compound, symmetry, system, theory, remark, result, lab value
titanium mononitride, "P6_3/mmc, hexagonal", -1% uniaxial strain along [11-20], DFT (PBEsol), -, atomic volume 9.5 Å³/atom, unstrained TiN (Fm-3m): volume = 9.49 Å³/atom (diffraction)
HfSi2O6, "C2, monoclinic", -, DFT (PBE), -, mean Hf-site bond distance (CN = 4) 1.944 Å, -
neodymium copper oxide, "I4/mmm, tetragonal", +0.75% biaxial strain in the (001) plane, r2SCAN meta-GGA, -, computed band gap 0.00 eV, -
klockmannite copper monoselenide, -, +0.8% uniaxial strain along [0001], DFT (PBEsol), -, average lateral strain -0.106 %, -
CoAsO3, "R3c, rhombohedral", +3% biaxial strain in the (0001) plane, MACE-MPA-0 (machine-learned potential), doubtful: it relaxed to a cell whose proportions differ from the given one's by over 8%, atomic volume 14.6 Å³/atom, -
NbWS2Se2, -, sheet, DFT (PBE), -, computed band gap 0.00 eV, -
MgZn3O4, "P3m1, trigonal", +0.8% biaxial strain in the (0001) plane, DFT (PBEsol), -, atomic volume 11.9 Å³/atom, -
Ti2SiGe, Pmmm, +1.2% biaxial strain in the (100) plane, DFT-LDA, -, N(E) within ~0.2 eV of E_F 0.586 states/eV per atom; total energy per atom referenced to zero strain 2.865 meV/atom; mean in-plane stress σ_∥ (positive = tensile) 2.489 GPa, -
Li2TiWO6, "R3, rhombohedral", "-2.25% uniaxial strain along [0001], other dimensions held", DFT (PBE), -, computed min. direct gap 2.967 eV, -
perovskite yttrium orthochromite, -, spins alternating (001) planes, DFT (PBE), -, net spin moment 0.00 μB per atom, -
ThPt2Si2, "P4/nmm, tetragonal", "-3% biaxial strain in the (001) plane, other dimensions held", CHGNet 0.3.0 (machine-learned potential), without LO-TO splitting, top zone-centre optical mode 336 1/cm, -
InVSe4, "P2_1/c, monoclinic", spins ferromagnetic, r2SCAN meta-GGA, -, net spin moment 0.32 μB per atom, -
scandium orthoniobate, "P2_1, monoclinic", -, r2SCAN meta-GGA, doubtful, direction-averaged hole mass m_h (harmonic mean) 1.821 m_0, -
Na2FI, "R-3m, rhombohedral", -, DFT (PBEsol), without LO-TO splitting, top zone-centre optical mode 211 1/cm, -
Tl2LiBiCl6, P4/mmm, -, DFT (PBE), -, wavenumber of the lowest-lying optical phonon at the Brillouin zone centre (negative if imaginary) -39.62 1/cm, -
La4Zr3O12, R-3, +0.8% biaxial strain in the (10-10) plane, DFT (PBE), -, conduction-band effective mass 1.65 m_0, -
Al3Te4, "Fd-3m, cubic", -, PET-MAD-S 1.6 (machine-learned potential), -, bulk elastic modulus 53 GPa, -
Ba3ZrSn2O9, "P-3m1, trigonal", -, MACE-MPA-0 (machine-learned potential), -, G_VRH 82.50 GPa; VRH Young's modulus 205.9 GPa; c11 244.3 GPa; c12 80.03 GPa; c13 82.68 GPa; c33 244.8 GPa, -
K4CrPtF12, "R-3m, rhombohedral", +0.5% biaxial strain in the (0001) plane, r2SCAN meta-GGA, -, net spin moment 0.11 μB per atom, -
Hg6S3SeTe2, "P3m1, trigonal", -, Stillinger-Weber (force field), without LO-TO splitting, top zone-centre optical mode 335 1/cm, -
Li4Fe3CoO8, "C2/m, monoclinic", -, r2SCAN meta-GGA, -, net spin moment 0.94 μB per atom, -
Ga3N2P, "P6_3mc, hexagonal", at 6 GPa, r2SCAN meta-GGA, -, N(E) within ~0.4 eV of E_F 0.048 states/eV per atom, -
aluminium antimonide, -, -, DFT (PBEsol), -, G_VRH 28.79 GPa; VRH Young's modulus 72.55 GPa; c11 77.51 GPa; c12 36.86 GPa; c44 36.35 GPa, "shear modulus = 31.9 GPa, Young's modulus = 79.4 GPa (zincblende, isotropic polycrystal average), C11 = 89.39 GPa (sphalerite, 300 K, ultrasonic wave propagation), C12 = 44.3 GPa (300 K), C44 = 41.6 GPa (cubic ZnS structure)"
vanadium mononitride, "P6_3/mmc, hexagonal", -, DFT (PBE), -, N(E) within ~0.2 eV of E_F 0.496 states/eV per atom; average v_F 2.595 10⁵ m/s, -
InAlPSb, "P3m1, trigonal", -, r2SCAN+SOC, -, N(E) within ~0.2 eV of E_F 0.028 states/eV per atom, -
CsInPb2F6, "R3, rhombohedral", -, HSE06@PBE, -, computed min. direct gap 4.537 eV, -
tin(II) selenide, -, "two-dimensional structure, -1% biaxial strain in its plane", DFT (PBEsol), -, electron affinity (EA) 3.42 eV, -
NiFe, "R-3m, rhombohedral", -, MEAM (force field), -, atomic volume 11.5 Å³/atom, NiFe (P4/mmm): volume = 11.49 Å³/atom (diffraction)
PtPdSi2, "Pmn2_1, orthorhombic", +2% biaxial strain in the (010) plane, r2SCAN meta-GGA, -, cell length a 3.635 Å; unit-cell edge length b 5.496 Å; unit cell dimension c 6.135 Å; density 9.692 g/cc; mean nearest-neighbor separation 2.425 Å; minimum first-shell distance around Pd 2.412 Å, -
Sr2HfSnO6, "Fm-3m, cubic", -, revPBE, -, direction-averaged hole mass m_h (harmonic mean) 1.242 m_0, -
MoWO5, I4mm, -, DFT (PBEsol), doubtful: it includes the strain energy of another functional's geometry, formation energy per atom -1.91 eV per atom, -
FeSi, P63/mmc, started as NiAs type, DFT (PBE), -, N(E) within ~0.2 eV of E_F 0.913 states/eV per atom; average v_F 3.689 10⁵ m/s, -